Computed values

According to DFT-r2SCAN, Fe$_6$Ga$_2$B in Fm-3m, no. 225 has a volume of 11.8 Å³ per atom.
At the r²SCAN+rVV10 level, Y$_2$Pd$_6$Sn in P-3m1, no. 164 shows a magnetic moment of 0.00 μB per atom.
At the DFT-r2SCAN level, the (001) surface of Li3LaPd2 in C2/m shows a surface energy of 0.59 J/m².
At the DFT-r2SCAN level, the (221) surface of LuRh in Pm-3m shows a work function of 3.31 eV.
At the r²SCAN+rVV10 level, Zn$_3$Al$_2$S$_6$ in R3, no. 146 shows a volume of 20.4 Å³ per atom.
When SiC (cubic, F-43m) is measured, the ionisation energy is 7 eV (photoemission threshold). According to band alignment in G0W0 (on r²SCAN's bands), the (11-20) facet of 8H-SiC has an ionisation energy by G0W0 of 7.06 eV.
According to r²SCAN+U, Sr$_8$Y$_3$BiCu$_8$Nb$_4$O$_{32}$ in P1, no. 1 has a magnetic moment of 0.00 μB per atom.
When GeO2 (P3221) is measured, the volume is 13.53 Å³/atom (diffraction). According to DFT-r2SCAN, quartz-type GeO$_2$ (spin polarization neglected) has a volume of 13.6 Å³ per atom.
At the DFT-r2SCAN level, Y$_2$CoAl$_8$ in P4/mmm, no. 123 shows a density of 3.84 g/cm³, an energy above competing phases of 19 meV/atom, a cohesive energy of 4.24 eV/atom and a states at Fermi level of 0.29 per eV per atom.
According to DFT-r2SCAN, Ru$_3$Al$_2$Ge in Cmmm, no. 65 has a magnetic moment of 0.00 μB per atom.
At the DFT-HSE06 level, β-HfMo$_2$O$_8$ in C2/c, no. 15 shows a theoretical least direct gap of 4.46 eV.
At the band alignment in G0W0 (on r²SCAN's bands) level, the (100) facet of NaPF$_6$ in Fm-3m, no. 225 shows an ionisation energy by G0W0 at the most stable face of 13.54 eV and an electron affinity by G0W0 at the most stable face of -0.07 eV.